{"compound": "In7GaTe3Se5", "space_group": "P3m1, no. 156", "system": "neutral tellurium on the indium site (site 2 of 7), 48 atoms/cell", "method": "CAM-B3LYP", "computed largest energy gap near the Fermi level [eV]": 2.696, "computed occupied-unoccupied gap [eV]": 2.696, "net μ_spin per cell [Bohr magnetons]": 1, "highest spin moment of any atom [Bohr magnetons]": 0.427}
{"compound": "LaAgSeTe", "space_group": "R-3m, no. 166", "system": "neutral interstitial selenium, 32 atoms/cell", "method": "r2SCAN-L", "computed largest energy gap near the Fermi level [eV]": 1.288, "computed occupied-unoccupied gap [eV]": 1.288}
{"compound": "In5AlAs6", "space_group": "C2, no. 5", "method": "hybrid DFT (HSE06)", "computed largest energy gap near the Fermi level [eV]": 0.774, "computed occupied-unoccupied gap [eV]": 0.774}
{"compound": "K4HClBr2", "space_group": "P2/m, no. 10", "method": "hybrid DFT (HSE06)", "computed largest energy gap near the Fermi level [eV]": 4.804, "computed occupied-unoccupied gap [eV]": 4.804}
{"compound": "Li2Cu2TiS4", "space_group": "I-42m, no. 121", "method": "DD-RSH-CAM", "computed largest energy gap near the Fermi level [eV]": 3.557, "computed occupied-unoccupied gap [eV]": 3.557}
{"compound": "Ag2Al2Se3Te", "space_group": "C2, no. 5", "system": "substitutional cobalt impurity at the aluminum site, 25% Co doping", "method": "hybrid DFT (HSE06)", "computed largest energy gap near the Fermi level [eV]": 1.838, "computed occupied-unoccupied gap [eV]": 0.000, "net μ_spin per cell [Bohr magnetons]": 2, "highest spin moment of any atom [Bohr magnetons]": 2.411}
{"compound": "Cd7ZnTe8", "space_group": "P3m1, no. 156", "system": "neutral tellurium monovacancy (site 1 of 8), 48 atoms/cell", "method": "PBE0", "computed largest energy gap near the Fermi level [eV]": 2.064, "computed occupied-unoccupied gap [eV]": 2.064}
{"compound": "CsCuCdSe2", "space_group": "C2/m, no. 12", "system": "neutral cadmium monovacancy, 30 atoms/cell", "method": "DD-r2SCANH", "computed largest energy gap near the Fermi level [eV]": 2.333, "computed occupied-unoccupied gap [eV]": 2.333}
{"compound": "K7TaAs4", "space_group": "Pmn21", "system": "neutral As vacancy (8-fold site), 24-atom cell", "observed": "undoped K7TaAs4 (Pmn21): band gap = 1.8 eV", "method": "TM", "remark": "doubtful", "computed largest energy gap near the Fermi level [eV]": 0.280}
{"compound": "CaCuF5", "space_group": "C2/c, no. 15", "method": "PBEsol+D3", "remark": "not the ground state; doubtful: the moment doesn't fit the electron count, so bands are partly filled on this k-mesh", "computed largest energy gap near the Fermi level [eV]": 5.214, "computed occupied-unoccupied gap [eV]": 0.000}
{"compound": "Zn2Si3O8", "space_group": "C2/m, no. 12", "method": "r2SCAN+D3(BJ)-ATM", "computed largest energy gap near the Fermi level [eV]": 4.075, "computed occupied-unoccupied gap [eV]": 4.075}
{"compound": "orthorhombic CuGeO3", "space_group": "Pmma, no. 51", "system": "substitutional antimony impurity at the copper site, 1/8 substitution", "observed": "undoped CuGeO3 (Pmma): optical gap = 3.5 eV (roughly, at an unstated temperature, from the absorption edge)", "method": "r2SCAN0", "remark": "not the ground state", "computed largest energy gap near the Fermi level [eV]": 2.911, "computed occupied-unoccupied gap [eV]": 0.771, "net μ_spin per cell [Bohr magnetons]": 6, "highest spin moment of any atom [Bohr magnetons]": 0.820}